At the DFT-r2SCAN level, Fe2SbZr (space group P63/mmc, #194) (remark: not the ground state) shows a net spin moment of 1.04 μB per atom.
At the PBEsol+SOC level, MnSbSr (space group P4/nmm, #129) (4.5 GPa) shows a net spin moment of 1.24 μB per atom.
At the DFT-PBEsol level, CoHf4Ru3 (space group Pmmm, #47) (biaxial ε∥ = -0.5%, (001) plane) shows a net spin moment of 0.08 μB per atom.
According to DFT-r2SCAN, Ag3Cr (space group I4/mmm, #139) has a net spin moment of 1.12 μB per atom.
According to MS0, FeInRh2 (space group P4/mmm, #123) (moments aligned ↑↑↓) has a net spin moment of 0.40 μB per atom.
At the LDA (VWN) level, CuFeO2 (space group P63/mmc) (spins parallel) shows a net spin moment of 0.25 μB per atom. Measurements on CuFeO2 (delafossite, rhombohedral, R-3m) find a saturation moment per atom of 1.25 μB (powder, in a saturating field, 8 K, pulsed-field magnetization).
At the WC level, BCo6Ta2 (space group Fm-3m, #225) (FM state) (remark: doubtful: differences from other cells or methods may come from unequal k-meshes, smearings or other settings) shows a net spin moment of 0.04 μB per atom.
At the DFT-PBEsol level, NiBiF5 (space group C2/c) (spins up-down-up-down) shows a net spin moment of 0.00 μB per atom.
According to DFT-r2SCAN, Hf4Mn (space group Ibam, #72) (biaxial ε∥ = -1%, (001) plane) has a net spin moment of 0.20 μB per atom.
At the BLYP level, Co2FeNi (space group I4/mmm, #139) shows a net spin moment of 1.68 μB per atom.
At the DFT-PBEsol level, In3Mn2Ni (space group P4/mmm, #123) (biaxial ε∥ = +1%, (110) plane) shows a net spin moment of 1.02 μB per atom.
According to DFT-PBEsol, FeMnPd2 (space group I4/mmm, #139) (remark: not the ground state; doubtful: it relaxed to a cell whose proportions differ from the given one's by over 8%) has a net spin moment of 1.85 μB per atom.
According to DFT-PBEsol, double perovskite Ba2NiO6Os (remark: doubtful) has a net spin moment of 0.38 μB per atom. In experiments on Ba2NiO6Os (P-3m1), the saturation moment per atom is 0.071 μB (powder, 5 K, SQUID isothermal magnetization).
At the DFT (LDA) level, F6GaInMn (space group P312, #149) shows a net spin moment of 0.56 μB per atom.
At the optB88-vdW level, Ti5Co (space group P4/mmm) shows a net spin moment of 0.03 μB per atom.
According to HSE12s, SrFe2Ga5 (space group Immm) has a net spin moment of 0.72 μB per atom.
According to DFT-HSE06, Zr2CrMnCo2 (space group Cmcm) (+3% biaxial strain in the (100) plane, other dimensions held) (remark: doubtful: it relaxed to a cell whose proportions differ from the given one's by over 8%) has a net spin moment of 1.53 μB per atom.
According to r2SCAN+rVV10, MnSe4Si (space group C2/m, #12) (biaxial ε∥ = +0.5%, (100) plane) has a net spin moment of 0.49 μB per atom.
At the rSCAN level, MnCu4Hg5 (space group P4/mmm) shows a net spin moment of 0.40 μB per atom.
At the DFT-HSE06 level, NiPt5Rh4 (space group P3m1, #156) shows a net spin moment of 0.99 μB per atom.
At the DFT (LDA) level, BiMnO4 (space group I41/amd, #141) (parallel spins) shows a net spin moment of 0.33 μB per atom.
At the DFT-r2SCAN level, CrAl (space group Fd-3m) (+3% biaxial strain in the (110) plane, other dimensions held) shows a net spin moment of 0.00 μB per atom.
According to DFT-HSE06, FePt3 (space group I4/mmm, #139) (biaxial ε∥ = -0.75%, (001) plane) has a net spin moment of 1.18 μB per atom. Measurements on unstrained Fe0.25Pt0.75 (alloy, Fm-3m) find a saturation moment per atom of 0.94 μB (4.2 K, magnetization).
According to DFT-HSE06, Cu2MnPt (space group P4/mmm, #123) has a net spin moment of 1.19 μB per atom.